We ran PET-OMat-S (machine-learned potential) on NbSi₂C₂Sn [P3m1, No. 156] (remark: without LO-TO splitting) and found that its maximum zone-center phonon frequency (no LO-TO splitting) is 862 cm⁻¹.
We ran DFT-PBE on MgCu2-type ZrZn₂ and found that its average volume per atom is 16.5 Å3/atom. Measurements on it find a volume of 16.86 Å³/atom (diffraction).
When K2TaNbO6 [R3m] (-3% biaxial strain in the (11-20) plane) is calculated with DFT (LDA), the average volume per atom is 11.9 Å3/atom.
We ran DFT (LDA) on ordered Si₀.₅Sn₀.₅ [Cm, No. 8] and found that its DOS near EF (about ±0.2 eV) is 0.041 states/eV per atom.
When Ge₅C₃ [P4̄3m, No. 215] (+1% axial strain in the [001] direction) is calculated with GFN1-xTB (tight binding), the average volume per atom is 15.4 Å3/atom.
When MgZnO2 [C2/m] (+1% uniaxial strain along [001]) is calculated with DFT-PBEsol, the calculated E_gap is 2.09 eV. Experimentally, Mg0.5Zn0.5O (alloy) has a band gap of 4.5 eV (film).
When the copper manganese tin telluride Cu₂MnSnTe₄ [I4̄2m, No. 121] is calculated with optB86b-vdW, the magnetization M is 0.56 μB/atom.
We ran PET-OMat-S (machine-learned potential) on the tantalum vanadium molybdenum silicide TaVMoSi₆ [P2, No. 3] ((001) biaxial strain, ε = -1.2%) and found that its strain energy is 5.520 meV per atom and its average in-plane stress (tensile positive) is -5.456 GPa.
We ran HSE06@PBE on NaBiZr2O6 [R3] (+2% biaxial strain in the (10-10) plane) and found that its calculated lowest direct bandgap is 4.748 eV.
When Hf₄CN₃ [Cmmm, No. 65] (constrained to the Ti₄CN₃ lattice) is calculated with DFT-PBE, the DOS near EF (about ±0.2 eV) is 0.206 states/eV per atom.
When TiSSe [P3m1, No. 156] is calculated with PBE+D3(BJ), the lowest ω_opt(Γ) (< 0 if imaginary) is 134.0 cm⁻¹.
When PdTeSe [C2/m, No. 12] (+0.75% axial strain in the [010] direction) is calculated with DFT-PBE, the DOS near EF (about ±0.2 eV) is 0.459 states/eV per atom, the strain energy is 0.297 meV per atom and the axial stress under uniaxial loading (tensile positive) is 0.562 GPa.
When the lead aluminum tin oxide PbAl₂SnO₆ [R32, No. 155] is calculated with DFT-PBEsol, the calculated E_gap is 0.00 eV.
When MoWO6 [P4mm] (-1.5% uniaxial strain along [100]) is calculated with DFT-PBEsol, the unit-cell edge length c is 4.003 Å, the mass per unit volume is 5.628 g/cm3, the mean nearest-neighbour (NN) spacing is 1.802 Å, the longest O–neighbour distance in the first coordination sphere is 1.891 Å and the average strain perpendicular to the loading direction is 0.556 %.
We ran SCAN on the aluminum phosphide AlP [P6̄m2, No. 187] and found that its DOS near EF (about ±0.2 eV) is 0.269 states/eV per atom, its average Fermi velocity is 12.51 10⁵ m/s and its E − EWZ is 593.1 meV per atom.
We ran PET-OMat-S (machine-learned potential) on InGaPAs [R3m, No. 160] (constrained to the InGaPSb lattice) and found that its bulk modulus is 32 GPa.